Computed values

crystal  symmetry  case  method  remark  result  experimental value
AgMgSc₄  P4/mmm  -  HSE  -  calculated band gap Eg 0.0 eV  -
AlGa₂In₃P₆  Pmm2  -  r²SCAN  without LO-TO splitting  highest optical phonon frequency at Γ 436 cm⁻¹  -
FeV  C2/c  -  MACE-MPA-0 (machine-learned potential)  -  volume 12 Å^3/atom  FeV (Pm-3m): volume 12.32 Å³/atom (diffraction)
Ga2Al2N3P  P3m1  -  DFT-LDA  -  formation enthalpy -0.9 eV/atom  -
Hf₂S₁₀Sn₃  P-3m1  -  r²SCAN  -  direction-averaged optical dielectric constant 6.950; long-wavelength index of refraction (isotropic average) 2.636; double refraction (ne − no) -0.596  -
Y2O2IBr  C2/m  -  MACE-MPA-0+D3(BJ) (machine-learned potential)  -  G_VRH 15.57 GPa; aggregate Young's modulus Y (VRH) 40.22 GPa; highest zone-center phonon frequency of the computed cell 480.8 cm⁻¹; ΔH_mix relative to YOBr (R-3m) and YOI (R-3m) -5.121 meV per atom; Voigt-Reuss-Hill Poisson ratio ν_VRH 0.291  -
HfO₄Si  I4₁/amd  uniaxial ε_[001] = +1.5%, ε⊥ = 0  SCAN+rVV10  -  total energy per atom referenced to zero strain 3.346 meV per atom; uniaxial tensile stress (negative in compression) 7.183 GPa  -
HgB2C8N8  P-3m1  -3% biaxial strain in the (0001) plane  r²SCAN+D3(BJ)  -  lowest q = 0 optical phonon frequency ν_opt (minus sign if imaginary) -42.11 cm⁻¹  -
Ta3RuVN5  P3m1  -  DFT-LDA  -  density of states within about 0.2 eV of the Fermi energy 0.387 states/eV per atom  -
ZnZr₃  Pmmm  -  DFT-LDA  -  density of states within about 0.2 eV of the Fermi energy 0.940 states/eV per atom  -
B₄Ti₃Zn  Pmmm  -  HSE  doubtful: it includes the strain energy of another functional's geometry  formation enthalpy -0.9 eV/atom  -
S₃Se₃Sn₂Zr  P3m1  -0.5% (0001) biaxial strain  DFT-LDA  -  volume 23 Å^3/atom  -
ordered In₀.₇₅Ga₀.₂₅Se  R3m  -  HISS  -  calculated band gap Eg 1.5 eV  -
CsSrH2F  P4/mmm  at 1 GPa  r²SCAN+D3(BJ)-ATM  -  volume 21 Å^3/atom  -
ordered In₂S₀.₅Se₂.₅  C2/m  -  HSE  doubtful  calculated band gap Eg 0.3 eV  -
Al₂Au₃Ta  P4/mmm  -  GGA-PBEsol  -  stiffness matrix element C33 166.0 GPa; stiffness matrix element C44 54.81 GPa; isotropically averaged Drude plasma energy 5.958 eV; intraband plasma frequency ωp (E ∥ ab) 6.300 eV; unscreened plasma frequency along c 5.208 eV; mean ρ0 × λ over crystal directions 11.36 10⁻¹⁶ Ω m²  -
As₂CaO₆Pd  R3  -  HSE  doubtful: the cell may not be fully relaxed  calculated band gap Eg 2.5 eV  -
B1 CTi  -  [110] axis strained uniaxially by +1%  DFT-LDA  -  volume 10 Å^3/atom  unstrained CTi (Fm-3m): volume 10.13 Å³/atom (diffraction)
ordered Ga₀.₂₅In₀.₇₅As  P-3m1  -  HSE  -  calculated band gap Eg 0.0 eV  Ga0.25In0.75As (alloy, F-43m): band gap 0.57 eV (12 K, band-to-band photoluminescence peak)
Cs₄Li₂Na₂SeTe₃  Fmm2  -  optB88-vdW  -  electron band mass 0.23 m0  -
HfP₂Sc  I4₁/amd  -  DFT-LDA  doubtful: it includes the strain energy of another functional's geometry  formation enthalpy -1.5 eV/atom  -
MgBe2HgTe4  P-42m  -  r²SCAN  doubtful: the cell and its end members may not have kept one structure  ΔH_mix relative to Be₃HgTe₄ (P-43m) and Mg₃HgTe₄ (P-43m) 17.34 meV per atom  -
C₆MoNbSi₄  P3m1  -  MACE-MPA-0 (machine-learned potential)  -  lowest q = 0 optical phonon frequency ν_opt (minus sign if imaginary) 71.88 cm⁻¹  -
AgAl₄Mg  C2/m  -  HISS+SOC  -  volume 17 Å^3/atom  -